Calculations on 2H-SiC (-1.5% equibiaxial strain in (0001)) with LDA (remark: without LO-TO splitting) yield a highest optical phonon frequency at Γ of 866 1/cm. Experimentally, unstrained SiC (3C (zinc blende), F-43m) has a highest zone-centre phonon of 797.5 cm⁻¹ (292 K, FTIR reflectance).

Calculations on a sheet of NbWS4 (+0.8% biaxial strain in its plane) with r²SCAN (remark: without LO-TO splitting) yield a highest optical phonon frequency at Γ of 395 1/cm.

With SevenNet-l3i5 (machine-learned potential), we obtain for VCoSi4 (vanadium cobalt silicide) (space group R-3m, no. 166) (remark: without LO-TO splitting) a highest optical phonon frequency at Γ of 446 1/cm.

Calculations on FeNi2Sn3 intermetallic (space group Cmmm, no. 65) with PBE (remark: without LO-TO splitting) yield a highest optical phonon frequency at Γ of 261 1/cm.

Calculations on AgCuSe (silver copper selenide) (space group Cmcm, no. 63) (under +3.6% shear between [001] and [100]) with MACE-MPA-0+D3(BJ) (machine-learned potential) (remark: without LO-TO splitting) yield a highest optical phonon frequency at Γ of 238 1/cm.

Calculations on SnBiSbS4 (space group I-4m2) with PET-OMAD-S (machine-learned potential) (remark: without LO-TO splitting) yield a highest optical phonon frequency at Γ of 220 1/cm.

With vdW-DF-cx, we obtain for Mg2PCl (space group R3m, no. 160) (remark: without LO-TO splitting) a highest optical phonon frequency at Γ of 388 1/cm.

With PET-OMat-S (machine-learned potential), we obtain for hcp Al (space group P63/mmc) (-1% biaxial strain in the (0001) plane) (remark: without LO-TO splitting) a highest optical phonon frequency at Γ of 279 1/cm.